Computed values

r2SCAN+rVV10 gives ZrIBr (space group No. 62) a density of 5.71 g/cm³, an energy above competing phases of 3 meV/atom and a cohesive energy of 4.25 eV/atom.
GGA-PBE predicts that Rb₄Au₇Sn₂ (space group No. 166) has a density of 7.88 g/cm³, a cohesive energy of 2.72 eV/atom and a states at Fermi level of 0.29 per eV per atom.
r²SCAN predicts that CrRe₃B₂ (space group No. 26) has a largest atomic moment of 0.77 μB, a magnetisation of 0.00 T, a size of the spin polarisation at Fermi level of 0.0 % and a lead of parallel spins over the best other order of -3 meV per magnetic atom.
r²SCAN gives Li₂B₂O₃F₂ (space group No. 155) a volume of 9.1 Å³ per atom.
r2SCAN+rVV10 gives ThMn₂C (space group No. 129) a density of 8.64 g/cm³, a cohesive energy of 5.43 eV/atom and a states at Fermi level of 0.428 per eV per atom.
HSE predicts that lanthanum metaborate (space group No. 146) has an energy of formation of -2.86 eV per atom.
r2SCAN0 gives Cs2KLaCl6 (space group Fm-3m) an energy of formation of -2.53 eV per atom.
HSE predicts that sodium tetrathiophosphate (space group No. 217) has a computed least direct gap of 3.46 eV, a density of 2.21 g/cm³ and an energy above competing phases of 6 meV/atom. Experimentally, it has a density of 2.2 g/cm³ (cubic, approximate value). Experimentally, Na3PS4 (P-421c) has a band gap of 4.05 eV (powder, UV-vis diffuse reflectance).
r2SCAN+rVV10 predicts that SrBi₃ (space group No. 221) has a net moment of 0.00 μB per atom.
GGA-PBEsol gives CsMoCl₆ (space group No. 166) a volume of 28.8 Å³ per atom.
GGA-PBE predicts that Na3Gd3Se2S4 (space group P-3m1) has a computed least direct gap of 1.56 eV.
DD-RSH-CAM with spin-orbit coupling gives TlLuSe2 (space group R-3m) a computed band gap of 1.47 eV.
r2SCAN+rVV10 gives Si₉Sb (space group No. 164) a density of 2.88 g/cm³, an energy above competing phases of 32 meV/atom and a cohesive energy of 4.58 eV/atom.
r²SCAN predicts that GdAuSn (space group F-43m) has a bulk modulus of 86 GPa.
r²SCAN gives Ti₄Nb₉ (space group No. 87) a density of 7.42 g/cm³, a cohesive energy of 5.84 eV/atom and a states at Fermi level of 1.637 per eV per atom.
DD-r2SCANH with spin-orbit coupling gives rubidium orthovanadate (space group No. 4) an excess of the least direct gap over the band gap by DD-r2SCANH of 0.04 eV.